First-principles data

Within revPBE0, a neutral vacant gallium site in monoclinic Ga2InScN4 in C2/m (32-atom cell) (remark: doubtful: the moment doesn't fit the electron count, so bands are partly filled on this k-mesh) is found to have a computed widest gap near the Fermi level of 2.203 eV, a computed gap between filled and empty levels of 0.000 eV, a net spin moment of the cell of 2.25 μB and a largest spin moment on one atom of 0.531 μB. K2MnSe2 in Ibam was studied in r2SCAN (remark: not the ground state), where its computed widest gap near the Fermi level equals 1.913 eV and its computed gap between filled and empty levels equals 1.913 eV. A neutral arsenic-on-indium antisite (site 2 of 2) in hexagonal AlIn2As3 in P63mc (36-atom cell) was studied in DD-RSH-CAM, where its computed widest gap near the Fermi level equals 0.696 eV and its computed gap between filled and empty levels equals 0.696 eV. Within B1WC, trigonal InSiTe3 in P-31m is found to have a computed widest gap near the Fermi level of 1.171 eV and a computed gap between filled and empty levels of 1.171 eV. Lithium replacing silver in monoclinic AgNCO in P21/m (12.5% Li) was studied in LC-ωPBE, where its computed widest gap near the Fermi level equals 10.08 eV and its computed gap between filled and empty levels equals 10.08 eV. Within PBEsol, Pb substituting for La (site 2 of 2) in NaLa2NbO6 in R3 (1 in 6) is found to have a computed widest gap near the Fermi level of 2.641 eV and a computed gap between filled and empty levels of 0.050 eV. Within HSE06, a neutral vacant sulfur site in tetragonal SnAgBaNaS4 in I-4 (32-atom cell) is found to have a computed widest gap near the Fermi level of 2.492 eV and a computed gap between filled and empty levels of 2.492 eV. Within mBEEF, monoclinic SnHf2Se6 in C2/m is found to have a computed widest gap near the Fermi level of 0.551 eV and a computed gap between filled and empty levels of 0.551 eV. Within PBEsol, molybdenum replacing niobium in monoclinic wolframite scandium niobate (1 in 4) is found to have a computed widest gap near the Fermi level of 2.550 eV and a computed gap between filled and empty levels of 0.212 eV. As measured, undoped ScNbO4 (monoclinic wolframite-type, P2/c) has a band gap of 4.8 eV (powder, UV-vis diffuse reflectance). hexagonal MnFrCl3 in P63/mmc was studied in r2SCAN, where its computed widest gap near the Fermi level equals 2.486 eV and its computed gap between filled and empty levels equals 2.486 eV. Within PBE0+SOC, Bi2Te2S in P-1 (remark: doubtful) is found to have a computed widest gap near the Fermi level of 0.682 eV and a computed gap between filled and empty levels of 0.682 eV. In the lab, Bi2Te2S (R-3m) shows a band gap of 0.22 eV (polycrystal, from the Seebeck coefficient against temperature). Indium replacing silicon (site 3 of 4) in 8H-silicon carbide (3.12% In) was studied in HSE06, where its computed widest gap near the Fermi level equals 1.809 eV and its computed gap between filled and empty levels equals 0.000 eV. When undoped SiC (8H, P63mc) is measured, the band gap is 2.86 eV (indirect, exciton gap).